Ba₂BiI (P4/mmm); DFT-PBEsol; V/N: 43.1 Å^3/atom
Nb₄Mn₃Fe (Pmmm), (010) plane strained biaxially by -0.8%; DFT-r2SCAN; magnetic moment: 0.15 μ_B/atom
spinel cadmium gallate, under an applied pressure of 4 GPa; WC; V/N: 11.4 Å^3/atom
Ba₂TlP₂ (Cmc2₁); optB88-vdW (remark: doubtful: it includes the strain energy of another functional's geometry); formation enthalpy: -0.87 eV/atom
GdMnSi (P4/nmm), (100) plane strained biaxially by -1%; PBEsol+DMFT; long-time d-shell moment in the paramagnet (maximum over sites): 1.898 Bohr magnetons; instantaneous d-shell moment (maximum over sites): 2.602 Bohr magnetons
BeCu₂PbSe₄ (C2); PBEsol+D3(BJ) (remark: doubtful: it includes the strain energy of another functional's geometry); energy relative to the I4̄2m ordering: 4.826 meV atom⁻¹
CoNiCu (P3m1); DFT-PBEsol; V/N: 10.7 Å^3/atom
Zr₂MoSb (P4/mmm); WC; near-Fermi-level density of states (DOS, window half-width ≈ 0.2 eV): 0.693 states/eV per atom; average Fermi velocity: 4.112 10⁵ m/s
BaMnOsO₆ (P3̄1m); PBEsol+DMFT; long-time d-shell moment in the paramagnet (maximum over sites): 2.813 Bohr magnetons; instantaneous d-shell moment (maximum over sites): 3.067 Bohr magnetons
BaTiSe3 (P3m1); PBE0; calculated band-gap energy: 1.88 eV; vs lab value: BaTiSe3 (P31c): band gap = 0.2 eV (lowest absorption edge in polarised infrared transmission)
TaSi5Ge6 (C222); PET-OMat-S (machine-learned potential); V/N: 22.8 Å^3/atom
CrTiNbN3 (I4mm); DFT-HSE06 (remark: not the ground state); calculated band-gap energy: 0.00 eV